Simulation summary

| formula | space group | case | functional | remark | result | measured |
|---|---|---|---|---|---|---|
| PtSSe | C2/m, No. 12 | (010) biaxial strain, ε_∥ = +4.5%, ε_⊥ = 0 | PBE+D3(BJ) | - | strain energy per atom 32.36 meV atom⁻¹; average in-plane stress (σ_xx + σ_yy)/2 (tensile > 0) 5.523 GPa | - |
| rutile titanium dioxide | P4₂/mnm, No. 136 | - | LDA | - | mean atomic volume 10.1 Å^3/atom | volume = 10.39 Å³/atom (diffraction) |
| MgZnSn2O6 | R3 | - | HSE06@PBE | - | calculated band gap 3.51 eV | - |
| RbOH | Cmcm | -1% biaxial strain in the (001) plane | revPBE | doubtful: it relaxed to a cell whose proportions differ from the given one's by over 8%; without LO-TO splitting | highest optical phonon frequency at Γ 3605 cm⁻¹ | - |
| NbWMo2 | Fm-3m | - | PET-MAD-S 1.6 (machine-learned potential) | - | mean atomic volume 16.3 Å^3/atom | - |
| matlockite PbFCl | - | (001) biaxial strain, ε_∥ = -2.25%, ε_⊥ = 0 | CHGNet 0.3.0 (machine-learned potential) | without LO-TO splitting | highest optical phonon frequency at Γ 365 cm⁻¹ | - |
| Li2TiWO6 | Pmm2 | - | CHGNet 0.3.0 (machine-learned potential) | - | lowest ω_opt(Γ) (< 0 if imaginary) 59.64 cm⁻¹ | - |
| Sb2NAs | P-4m2 | - | SCAN | - | calculated band gap 0.00 eV | - |
| MgCdZn₂O₄ | Amm2, No. 38 | +1.5% strain applied along the [010] axis | GW (G₀W₀@PBE) | - | calculated direct band gap 1.583 eV | - |
| InGaPAs | R3m, No. 160 | biaxial ε_∥ = +0.5%, (0001) plane | PET-OMat-S (machine-learned potential) | without LO-TO splitting | highest optical phonon frequency at Γ 325 cm⁻¹ | - |
| ZrPtS₄ | P2/m, No. 10 | - | PBE+D3(BJ) | - | formation energy -0.96 eV atom⁻¹ | - |
| chalcopyrite In₀.₅Ga₀.₅P | - | (001) biaxial strain, ε_∥ = +3%, ε_⊥ = 0 | PBEsol | - | average nearest-neighbor distance ⟨d_NN⟩ 2.455 Å; shortest Ga–neighbor distance in the first coordination shell 2.411 Å; first-shell Ga bond distance (max.) 2.411 Å | - |